First-principles data

| formula | space group | case | experimental value | functional | remark | result |
|---|---|---|---|---|---|---|
| V$_{3}$FeAs$_{2}$ | P$\bar{4}$m2 | - | - | DFT (PBEsol) | the magnetic order is undecided | largest atomic magnetic moment 0.32 μ_B; μ_0M_s 0.08 T; unsigned degree of spin polarisation at E$_{F}$ 2 %; energetic preference for ferromagnetism over the lowest-lying alternative ordering 2 meV per magnetic atom |
| ZrSnSe$_{4}$ | Imm2 | - | - | optB86b-vdW | - | atomic volume 26.1 Å³/atom |
| Cs$_{2}$Li$_{2}$Pb$_{5}$ | Amm2 | - | - | DFT (r2SCAN) | - | magnetic moment per atom 0.00 μB/atom |
| RbBaI$_{3}$ | Pnma | - | - | DFT (r2SCAN) | - | theoretical density 4.27 g cm⁻³; E$_{compound}$ − E$_{competing}$ phases 14 meV atom⁻¹; atomization energy per atom 3.26 eV atom⁻¹ |
| Mg$_{2}$Ga | P$\bar{6}$2c | - | formation enthalpy = -27.2 kJ/mol (derived from measured fusion and liquid mixing enthalpies, fusion and mixing calorimetry) | DFT (r2SCAN) | - | formation energy -0.15 eV atom⁻¹ |
| OsNF$_{5}$ | P$\bar{1}$ | - | - | DFT (r2SCAN) | - | atomic volume 14.7 Å³/atom |
| SrCaSi | Pnma | gap: HSE06, wavelength: 589, thickness: 500 | - | r²SCAN with independent particles and HSE06's gap | - | high-frequency dielectric constant ε$_{∞}$ in the independent-particle approximation 12.29 |
| EuMg | Pm-3m | - | - | DFT (PBE) | - | magnetic moment per atom 0.00 μB/atom |
| A15 Ti$_{3}$Ir | Pm$\bar{3}$n | - | volume = 15.64 Å³/atom (diffraction) | DFT (r2SCAN) | - | atomic volume 15.7 Å³/atom |
| NiPO4 | Cmcm, No. 63 | - | - | r²SCAN+U | - | theoretical density 4.03 g cm⁻³; total density of states (TDOS) at E$_{F}$ 0.39 per eV per atom |
| NaTiNSe | Pmmn | - | - | DFT (r2SCAN) | - | computed minimum direct energy gap 0.07 eV |
| MnP | P6$_{3}$/mmc | - | MnP (MnP type, Pnma): saturation moment per atom = 0.645 μB (in a saturating field, ferromagnetic state; metamagnetic below 50 K); MnP (Pnma): ordered moment = 1.3 μB (for Mn) | DFT (r2SCAN) | - | largest atomic magnetic moment 3.02 μ_B; μ_0M_s 0.00 T; unsigned degree of spin polarisation at E$_{F}$ 0.0 %; energetic preference for ferromagnetism over the lowest-lying alternative ordering -37 meV per magnetic atom |
| CuGaGe$_{2}$N$_{4}$ | Pc | - | - | DFT (r2SCAN) | - | magnetic moment per atom 0.00 μB/atom |
| Rb$_{2}$AgTaS$_{4}$ | Fddd | - | volume = 29.64 Å³/atom (diffraction) | DFT (r2SCAN) | - | atomic volume 30.3 Å³/atom |
| Cs2IBr5 | R-3m | - | - | r²SCAN+rVV10 | - | atomic volume 37.1 Å³/atom |
| Lu$_{4}$B$_{2}$O$_{9}$ | P2$_{1}$/c | - | - | hybrid DFT (HSE06) | - | computed minimum direct energy gap 6.46 eV; theoretical density 8.41 g cm⁻³; E$_{compound}$ − E$_{competing}$ phases 32 meV atom⁻¹ |